Crystal & Space group & Case & Functional & Remark & Maximum zone-center phonon frequency (no LO-TO splitting) [cm-1] & lab value \\
\hline
Ti$_{4}$AuZn$_{3}$ intermetallic & #123 & - & SevenNet-l3i5 (machine-learned potential) & without LO-TO splitting & 260 & - \\
Cu$_{2}$HgSSiTe$_{3}$ & #8 & - & r2SCAN & without LO-TO splitting & 452 & - \\
V4WCr3N4 & Amm2 & - & MACE-MPA-0 (machine-learned potential) & without LO-TO splitting & 504 & - \\
ZrAgGe$_{2}$ (zirconium silver germanide) & #129 & - & PET-OMat-S (machine-learned potential) & without LO-TO splitting & 205 & - \\
TaNb3Pd2Si4 & Cm & - & PET-OMat-S (machine-learned potential) & without LO-TO splitting & 474 & - \\
Sc$_{5}$HfAg$_{4}$ intermetallic & #123 & - & PBEsol & without LO-TO splitting & 210 & - \\
HfNbAg intermetallic & #107 & - & r2SCAN & without LO-TO splitting & 196 & - \\
UNi$_{4}$Al intermetallic & #216 & +1% biaxial strain parallel to (001) & r2SCAN & without LO-TO splitting & 371 & - \\
NiO & Fm-3m & +1.6% biaxial strain in the (001) plane, other dimensions held & SevenNet-0 (machine-learned potential) & not the ground state; without LO-TO splitting & 260 & NiO (Fm-3m): highest zone-centre phonon = 399 cm⁻¹ (at room temperature, by infrared reflectivity, on a single crystal) \\
Ba$_{2}$In intermetallic & #189 & - & HSE12 & without LO-TO splitting & 101 & - \\
Ir$_{7}$Ga$_{3}$ intermetallic & #12 & - & PBEsol & without LO-TO splitting & 288 & - \\
C4H7N3S2 & P21/c & - & SevenNet-0+D3(BJ) (machine-learned potential) & doubtful: it relaxed to a cell whose proportions differ from the given one's by over 8%; without LO-TO splitting & 3164 & - \\
NbW$_{2}$MoS$_{8}$ (niobium tungsten molybdenum sulfide) & #156 & - & rVV10 & without LO-TO splitting & 433 & - \\
VMoCr2C2 & Pm & - & SevenNet-l3i5 (machine-learned potential) & without LO-TO splitting & 661 & - \\
NiAgCu$_{2}$ intermetallic & #10 & - & PBEsol & without LO-TO splitting & 272 & - \\
Pd8Zn2Sb & C2/m & - & PET-OMat-S (machine-learned potential) & without LO-TO splitting & 209 & - \\
MgCd$_{2}$ZnSe$_{4}$ (magnesium cadmium zinc selenide) & #111 & - & GAM & without LO-TO splitting & 255 & - \\
CdKNaS$_{4}$Sn & #82 & - & PET-OMat-S (machine-learned potential) & without LO-TO splitting & 335 & - \\
GeHg$_{4}$STe$_{4}$ & #107 & - & SevenNet-0 (machine-learned potential) & without LO-TO splitting & 320 & - \\
Pb$_{3}$RuFe$_{2}$O$_{9}$ (lead ruthenium iron oxide) & #123 & - & SevenNet-0 (machine-learned potential) & without LO-TO splitting & 517 & - \\
IMgSbTe$_{2}$ & #12 & - & PET-OMAD-S (machine-learned potential) & without LO-TO splitting & 250 & - \\
La$_{2}$Rh$_{3}$Hg intermetallic & #166 & - & HSE06 & without LO-TO splitting & 239 & - \\
rhombohedral SnHgPb$_{2}$Te$_{4}$ & R3m & - & PET-OMAD-S (machine-learned potential) & without LO-TO splitting & 125 & - \\
AlW7 & P4/mmm & - & EAM (force field) & without LO-TO splitting & 307 & - \\